{"compound": "N2TiZr", "space_group": "P3m1, #156", "method": "PBE", "volume per atom [Å3/atom]": 10.9}
{"compound": "NbO6Zr2", "space_group": "P-3m1, #164", "method": "PBEsol", "volume per atom [Å3/atom]": 10.6}
{"compound": "PTa", "space_group": "P-6m2, #187", "method": "PBEsol", "volume per atom [Å3/atom]": 15.5}
{"compound": "Hf3NbO8", "space_group": "P-4m2, #115", "system": "(110)-plane biaxial strain: +1.6%", "method": "r2SCAN", "volume per atom [Å3/atom]": 11.1}
{"compound": "O4TaTi", "space_group": "Cmmm, #65", "system": "under an applied pressure of 7.5 GPa", "method": "SevenNet-l3i5 (machine-learned potential)", "volume per atom [Å3/atom]": 11.1}
{"compound": "Ag3AuIn", "space_group": "R3m, #160", "system": "(0001)-plane biaxial strain: +1.5%", "method": "SevenNet-l3i5 (machine-learned potential)", "volume per atom [Å3/atom]": 19.5}
{"compound": "CoFeSiZn", "space_group": "F-43m, #216", "system": "under an applied pressure of 6 GPa", "method": "PBE", "volume per atom [Å3/atom]": 11.7}
{"compound": "C4MoSi3", "space_group": "P3m1, #156", "method": "PBEsol", "volume per atom [Å3/atom]": 10.9}
{"compound": "OSn", "space_group": "Fm-3m, #225", "method": "PBEsol", "volume per atom [Å3/atom]": 15.9, "experimental value": "OSn (P4/nmm): volume = 17.46 Å³/atom (diffraction)"}
{"compound": "wurtzite HgS", "space_group": "P63mc, #186", "method": "PET-OMAD-S (machine-learned potential)", "volume per atom [Å3/atom]": 25.3, "experimental value": "HgS (F-43m): volume = 25.05 Å³/atom (diffraction)"}
{"compound": "CoFe4Ni2", "space_group": "R-3m, #166", "method": "PBE", "volume per atom [Å3/atom]": 11.6}
{"compound": "ScTe", "space_group": "P63/mmc, #194", "method": "SCAN", "volume per atom [Å3/atom]": 25.4, "experimental value": "volume = 24.71 Å³/atom (293 K, diffraction)"}
{"compound": "Co2PdRuSi8", "space_group": "Pmmm, #47", "system": "under an applied pressure of 8 GPa", "method": "r2SCAN", "volume per atom [Å3/atom]": 13.2}
{"compound": "CoNi3Si8", "space_group": "Cmmm, #65", "system": "ε_[001] = -1%, uniaxial", "method": "GFN1-xTB (tight binding)", "volume per atom [Å3/atom]": 14.5}
{"compound": "BCT-OZn", "system": "under an applied pressure of 4.5 GPa", "method": "SevenNet-l3i5 (machine-learned potential)", "volume per atom [Å3/atom]": 12.5, "experimental value": "OZn (P63mc) at ambient pressure: volume = 11.90 Å³/atom (298 K, diffraction)"}
{"compound": "BInSb2", "space_group": "P-4m2, #115", "system": "(100)-plane biaxial strain: +1%", "method": "PBE+D4", "volume per atom [Å3/atom]": 26.2}
{"compound": "rhombohedral MoS2", "system": "ε_[0001] = -1%, uniaxial", "method": "PET-OMat-S+D3(BJ) (machine-learned potential)", "volume per atom [Å3/atom]": 17.3, "experimental value": "unstrained MoS2 (R3m): volume = 17.61 Å³/atom (diffraction)"}
{"compound": "La2CoCuSb4", "space_group": "P-4m2", "system": "+1.5% biaxial strain in the (001) plane", "method": "PBEsol", "volume per atom [Å3/atom]": 24.2}
{"compound": "CaO4Sn2Zn", "space_group": "P4mm, #99", "method": "PBE+D3(BJ)", "volume per atom [Å3/atom]": 15.1}
{"compound": "LiMn", "space_group": "Pm-3m, #221", "method": "MACE-MPA-0 (machine-learned potential)", "remark": "not the ground state", "volume per atom [Å3/atom]": 14.8}
{"compound": "anatase-type SnO2", "space_group": "I41/amd", "method": "PBEsol", "volume per atom [Å3/atom]": 13.8, "experimental value": "SnO2 (P42/mnm): volume = 11.91 Å³/atom (diffraction)"}
{"compound": "B2 AuZn", "space_group": "Pm-3m, #221", "method": "PET-OMAD-S (machine-learned potential)", "volume per atom [Å3/atom]": 15.3, "experimental value": "volume = 15.58 Å³/atom (diffraction)"}
{"compound": "α-C2SiTi3", "system": "(11-20)-plane biaxial strain: -0.75%", "method": "PBE", "volume per atom [Å3/atom]": 12.0, "experimental value": "unstrained C2SiTi3 (P63/mmc): volume = 11.96 Å³/atom (diffraction)"}
{"compound": "Co3Fe4Ni", "space_group": "Cmmm, #65", "system": "ε_[010] = +1.5%, uniaxial", "method": "MEAM (force field)", "volume per atom [Å3/atom]": 11.6}
{"compound": "BaPbO3", "space_group": "Imma", "method": "LDA", "volume per atom [Å3/atom]": 15.4, "experimental value": "volume = 15.44 Å³/atom (diffraction)"}
{"compound": "C2Hf3", "space_group": "P63/mmc, #194", "method": "PBE", "volume per atom [Å3/atom]": 15.3}
{"compound": "AuCa2N", "space_group": "Fm-3m, #225", "system": "under an applied pressure of 2.5 GPa", "method": "PBE", "volume per atom [Å3/atom]": 19.0, "experimental value": "AuCa2N (Cmcm) at ambient pressure: volume = 19.89 Å³/atom (diffraction)"}
{"compound": "AsCdGeP", "space_group": "R3m, #160", "system": "under an applied pressure of 2 GPa", "method": "PBE+D3(BJ)", "volume per atom [Å3/atom]": 23.5}
{"compound": "moganite (O2Si)", "method": "Vashishta (force field)", "volume per atom [Å3/atom]": 12.8, "experimental value": "volume = 12.67 Å³/atom (298 K, diffraction)"}
{"compound": "CuAu-ordered AsGa2P", "space_group": "P-4m2, #115", "method": "r2SCAN+D3(BJ)", "volume per atom [Å3/atom]": 21.4}
{"compound": "Ba2HgO4Zn", "space_group": "P2, #3", "system": "(100)-plane biaxial strain: +1.5%", "method": "PBE", "volume per atom [Å3/atom]": 19.3}
{"compound": "SrTiO3", "space_group": "P4mm", "method": "CHGNet 0.3.0 (machine-learned potential)", "volume per atom [Å3/atom]": 12.3, "experimental value": "SrTiO3 (Pm-3m): volume = 11.91 Å³/atom (diffraction)"}